With optB88-vdW, we obtain for HgZn3S3Se (P3m1) an enthalpy of formation of -0.7 eV per atom.
Calculations on TaNbO₅ (Pm, #6) (-1% isotropic strain within the (010) plane) with DFT (PBE) yield an energy relative to the unstrained structure of 4.935 meV atom⁻¹ and an average of the two in-plane principal stresses (tension taken as positive) of -5.433 GPa.
Calculations on Ba4HfSnTi2O12 (Amm2) with DFT (PBEsol) yield an enthalpy of formation of -3.1 eV per atom.
With DFT (PBEsol), we obtain for Cs2SnGeBr6 (P4/m) (remark: doubtful: the gap is so narrow that the bands may be inverted) an electron effective mass m* of 0.07 m0.
Calculations on VHfCN (I-4m2, #119) (lattice fixed to that of TiHfCN) with DFT (PBEsol) yield a density of states within about 0.2 eV of the Fermi energy of 0.457 states/eV per atom.
With r2SCAN+rVV10, we obtain for WMo3Se8 (Pmm2) (+0.75% biaxial strain in the (010) plane) (remark: doubtful) an electron effective mass m* of 0.90 m0.
With DFT (PBE), we obtain for ZrCl₂ (Fm-3m, #225) a density of states within about 0.2 eV of the Fermi energy of 1.720 states/eV per atom and a mean magnitude of the group velocity on the Fermi surface of 1.568 10⁵ m/s.
With DFT-LDA, we obtain for cubic CsPbBr₃ an electron effective mass m* of 0.16 m0.
Calculations on NaCl with HSE06@PBE yield a computed lowest direct band-gap energy E_dir of 6.513 eV. As measured, it has a band gap of 8.5 eV (NaCl type).
With TPSS, we obtain for wurtzite CdS (P6₃mc, #186) a hole eff. mass (directional harmonic avg.) of 0.393 m0. In the lab, CdS (P63mc) shows a hole mass of 0.8 m_e (300 K).
With DFT (PBEsol), we obtain for TaNb2CN2 (Imm2) (+1.5% biaxial strain in the (001) plane) an atomic volume of 11 A^3/atom.
Calculations on Fe₅Co₃Pt₂ (P4/mmm, #123) (-2% isotropic strain within the (001) plane) with MACE-MPA-0 (machine-learned potential) yield an atomic volume of 13 A^3/atom.
Calculations on YAlO3 (R3m) with MACE-MPA-0 (machine-learned potential) yield an atomic volume of 10 A^3/atom. As measured, YAlO3 (P63/mmc) has a volume of 12.34 Å³/atom (diffraction).
Calculations on high-temperature clinoenstatite (MgSiO₃) (-1.5% isotropic strain within the (001) plane) with PW91 yield an atomic volume of 11 A^3/atom. When unstrained MgSiO3 (Pbca) is measured, the volume is 10.43 Å³/atom (diffraction).
With PET-OMat-S (machine-learned potential), we obtain for CdZnTe₂ (P-4m2, #115) a lowest ω_opt(Γ) (< 0 if imaginary) of 43.44 cm⁻¹.
With PBEsol0, we obtain for GaSb a computed band gap Eg of 0.8 eV. As measured, it has a band gap of 0.73 eV (zincblende, 300 K).
Calculations on Na₂WO₄ (Fd-3m, #227) (-4.5% [111] uniaxial strain) with DFT (PBEsol) yield an energy relative to the unstrained structure of 6.214 meV atom⁻¹ and a uniaxial tensile stress (negative in compression) of -3.240 GPa.
With HSE06@PBE, we obtain for a two-dimensional structure of BiCl₃ (biaxially strained in plane by -2.4%) an ionization potential of 8.3 eV.
Calculations on MgSiSb₂ (Pna2₁, #33) with PET-MAD-S 1.6 (machine-learned potential) yield an atomic volume of 30 A^3/atom.
Calculations on Al₂SeS (P-3m1, #164) (lattice fixed to that of Ga₂SeS) with PBE0@PBE yield a computed band gap Eg of 2.4 eV.
With BLYP, we obtain for RuGe₂ (Cmce, #64) (+2% isotropic strain within the (001) plane) an atomic volume of 18 A^3/atom.
Calculations on IrPdSi₂ (Pmm2, #25) with PET-OMat-S (machine-learned potential) (remark: doubtful: it relaxed to a cell whose proportions differ from the given one's by over 8%; without LO-TO splitting) yield a maximum zone-center phonon frequency (no LO-TO splitting) of 369 cm⁻¹.
With PW91, we obtain for CoPdCu (P-3m1, #164) (+1.5% isotropic strain within the (0001) plane) a magnetization M of 0.6 μ_B/atom.
With r2SCAN meta-GGA, we obtain for HfSSe (P3m1, #156) (P3m1-ordered, unlike-pair fraction 50%) (remark: doubtful: it includes the strain energy of another functional's geometry) an energy relative to the P3m1 ordering with 38% unlike pairs of -2.475 meV atom⁻¹.
With MACE-MPA-0 (machine-learned potential), we obtain for InGaPAs (R3m, #160) an enthalpy of formation of -0.3 eV per atom.
Calculations on Ru₂PdPtSi₂ (P-6m2, #187) with DFT-LDA yield a density of states within about 0.2 eV of the Fermi energy of 0.683 states/eV per atom.
Calculations on Pd (at 7.5 gigapascals) with r2SCAN meta-GGA yield a density of states within about 0.2 eV of the Fermi energy of 1.990 states/eV per atom, a mean magnitude of the group velocity on the Fermi surface of 3.057 10⁵ m/s, a direction-averaged Drude plasma frequency of 7.561 eV and a direction-averaged ρλ of 4.304 10⁻¹⁶ Ω m². Measurements on Pd (Fm-3m) at ambient pressure find a plasma energy of 6.5 eV (crystalline, Drude range up to 0.16 eV, damping 0.16 eV, optical).
Calculations on ZnGeN₂ (R-3m, #166) with MACE-MPA-0 (machine-learned potential) yield an atomic volume of 10 A^3/atom. Experiment gives ZnGeN2 (Pna21) a volume of 11.40 Å³/atom (diffraction).
Calculations on ZrWZn₆ (P4/mmm, #123) with DFT-LDA yield a theoretical density of 9.724 g/cm3, a mean nearest-neighbor separation of 2.681 Å, a cell parameter a of 3.840 Å, a cell length c of 7.727 Å and a mean distance d_avg of the 12 nearest atoms from the Zr site of 2.758 Å.
With DFT (PBE), we obtain for LiCl (P63mc) (at 2 GPa) a dilatation ΔV/V of -6.771 %.
Calculations on Ir2Cu3Al3 (C2/m) with vdW-DF-cx yield an enthalpy of formation of -0.4 eV per atom.
Calculations on In (I4/mmm) with r2SCAN meta-GGA yield an atomic volume of 26 A^3/atom. When it is measured, the volume is 26.02 Å³/atom (diffraction).